DFT results

DFT-r2SCAN run on Zr₂MgC [R3m, rhombohedral], in the MgTi₂C lattice finished: mean nearest-neighbour distance = 2.403 Å, mean bond length between the Zr site and its 3 nearest neighbours = 2.196 Å
rVV10 run on GeSbTe₃ [R3m, rhombohedral], -2.4% [1-100] uniaxial strain finished: calculated energy band gap = 0.00 eV
DFT-r2SCAN run on WAlInO₆ [P-31c, trigonal], +1% equibiaxial strain in (0001) finished: energy relative to the unstrained structure = 2.673 meV/atom, half-trace of the in-plane stress tensor (compression negative) = 3.873 GPa
Stillinger-Weber (force field) run on Hg₃ZnSe₄ [Amm2, orthorhombic] (remark: without LO-TO splitting) finished: highest-frequency Γ mode without LO–TO splitting = 299 cm⁻¹
HSE12s run on hcp Ag [P6₃/mmc, hexagonal], sheared by +6.75% between the [0001] and [11-20] axes finished: calculated energy band gap = 0.00 eV [experimental value: unstrained Ag (Fm-3m): band gap 0 eV (a metal, no gap)]
r2SCAN+D3(BJ) run on AsSb₃Se₂Te₄ [R3m, rhombohedral] finished: softest optical mode frequency at q = 0 (negative if unstable) = 15.23 cm⁻¹
DFT-HSE06 run on MnS [I-4m2, tetragonal] finished: volume per atom = 22.2 Å³ per atom [experimental value: MnS (F-43m): volume 21.95 Å³/atom (diffraction)]
DFT-r2SCAN run on IrSrGe₂ [R-3m, rhombohedral] finished: average DOS within approximately ±0.2 eV of the Fermi level = 0.550 states/eV per atom, Fermi velocity averaged over the Fermi surface = 4.288 10⁵ m/s, unscreened plasma energy averaged over polarisation directions = 4.021 eV, Drude plasma frequency for light polarized in the basal plane = 4.787 eV, ωp ∥ c = 1.631 eV, orientation-averaged ρλ product = 16.52 10⁻¹⁶ Ω m²